First-principles data

Calculations on a (010) slab of GeSiO4 in Pc, No. 7 (slab thickness = 21.4 Å) with HSE06@PBE yield a theoretical minimum vertical band gap of 4.728 eV.

With WC, we obtain for a (0001) slab of rhombohedral Sb (slab thickness = 18.4 Å) (remark: doubtful: it includes the strain energy of another functional's geometry) a surface energy γ of 0.3 J/m^2.

With DFT (PBEsol), we obtain for a (100) slab of Co2HfSi2 in I4/mmm, No. 139 (slab thickness = 3.7 Å) an average nearest-neighbor distance of 2.303 Å, a distance between the top and bottom atomic planes of the slab of 2.496 Å and a shortest interatomic distance of 2.207 Å.

With PET-OMat-S (machine-learned potential), we obtain for the (10-10) surface of Mg2PtSi in P63/mmc (11.0 Å film) a surface energy γ of 1.3 J/m^2.

With DFT (PBE), we obtain for a sheet of In4Te2SeS an E_f of -0.4 eV per atom.

With PET-OMat-S (machine-learned potential), we obtain for a neutral Ta vacancy in M'-YTaO4 in P2/c, No. 13 (24-atom cell, chemical potentials of the pure elements) a formation energy of 17.1 eV.

Calculations on Zr5C2N3 in C2/m, No. 12 with DFT (PBEsol) (remark: without LO-TO splitting) yield a highest-frequency Γ mode without LO–TO splitting of 587 1/cm.

Calculations on a sheet of Hf3SSe2Te3 in Cm, No. 8 (2 layers thick) with vdW-DF-cx yield a N(E) within ~0.2 eV of E_F of 0.202 states/eV per atom.

Calculations on a (110) slab of half-Heusler LiZnP (slab thickness = 18.3 Å) with DFT (PBE) yield a theoretical minimum vertical band gap of 1.361 eV.

With rev-vdW-DF2, we obtain for a sheet of MoSeTe in P-3m1 (3 layers) (remark: doubtful) an E_vac − E_VBM of 4.4 eV.

With DFT (PBE), we obtain for a (100) slab of Ru2GeSi in P2_1, No. 4 (slab thickness = 14.4 Å) an average nearest-neighbor distance of 2.438 Å, a distance between the top and bottom atomic planes of the slab of 12.93 Å and a shortest interatomic distance of 2.390 Å.

With HSEsol, we obtain for a neutral N vacancy (site 1 of 4) in GaAl3N4 in Pmc21 (32-atom cell) a theoretical largest gap near E_F of 2.728 eV and a theoretical energy separation between the highest filled and lowest empty states of 0.000 eV. In experiments on GaAl3N4 (alloy, P63mc), the band gap is 5.2 eV (film, doped, 295 K, photoluminescence).